DFT results

LDA gives the gallium aluminum telluride GaAlTe3 (#36) a ΔHf of -0.33 eV/atom. r²SCAN gives SnCu2MgOSe3 (#8) a theoretical density of 5.281 g/cm³, an average nearest-neighbor distance of 2.184 Å, a unit-cell parameter a of 7.828 Å, a b lattice parameter of 7.841 Å, a c-axis length of 6.608 Å and a cell angle beta (conventional cell) of 125.8 deg. PBEsol gives Ga3SbN3As (#156) (remark: without LO-TO splitting) a highest optical phonon frequency at Γ of 700 cm-1. PBEsol predicts that intermetallic VCu3 (#225) has a ΔHf of 0.15 eV/atom. HSE06 predicts that the magnesium zinc oxide Mg2ZnO3 (#156) has a computed minimum direct band gap of 3.619 eV. HSE06 predicts that delta-Al3Pd2 (#164) (4.5 GPa) has a density of electronic states g(E) within roughly 0.2 eV on either side of the Fermi level of 0.200 states/eV per atom. DD-PBE0 predicts that NaCl-type CaTe has a computed bandgap energy of 2.52 eV. In experiments on it, the optical gap is 4.1 eV. r²SCAN gives BaHfS3 (R-3c) a cell volume per atom of 24.7 Å³ per atom. optPBE-vdW predicts that SnTiS2Te2 (#156) (remark: without LO-TO splitting) has a highest optical phonon frequency at Γ of 320 cm-1. r²SCAN predicts that D022 Al3V (+1% equibiaxial strain in (110)) has a cell volume per atom of 14.7 Å³ per atom. mBEEF gives intermetallic ZrTiMn4 (#216) (remark: doubtful) a ΔHf of 0.03 eV/atom. PBEsol predicts that intermetallic CrRu5 (#65) (remark: without LO-TO splitting) has a highest optical phonon frequency at Γ of 247 cm-1.